{"formula": "AlB2N3", "sg": "R32", "xc": "r²SCAN+D3(BJ)", "average volume per atom [A^3/atom]": 10.6}
{"formula": "Ti2MoFe", "sg": "P2/m", "case": "+2% uniaxial strain along [001]", "xc": "MACE-MPA-0 (machine-learned potential)", "average volume per atom [A^3/atom]": 14.8}
{"formula": "HfZr₂NbO₈", "sg": "Pmm2, orthorhombic", "case": "ε_[001] = +0.8%, uniaxial", "xc": "MACE-MPA-0 (machine-learned potential)", "average volume per atom [A^3/atom]": 11.5}
{"formula": "Cu₂ZnTiS₄", "sg": "Pmn2₁, orthorhombic", "xc": "MACE-MPA-0 (machine-learned potential)", "average volume per atom [A^3/atom]": 19.6}
{"formula": "fluorite-type MgH₂", "xc": "vdW-DF", "average volume per atom [A^3/atom]": 9.2, "experiment": "MgH2 (P42/mnm): volume = 10.27 Å³/atom (diffraction)"}
{"formula": "Ba₂SrZr₃O₉", "sg": "Pmm2, orthorhombic", "xc": "rigid-ion Morse (force field)", "remark": "doubtful", "average volume per atom [A^3/atom]": 14.6}
{"formula": "La2PbHfO6", "sg": "R-3", "xc": "PBEsol", "average volume per atom [A^3/atom]": 15.9}
{"formula": "EuSnN2", "sg": "P3m1", "case": "-0.8% biaxial strain in the (0001) plane", "xc": "PBE", "average volume per atom [A^3/atom]": 18.3}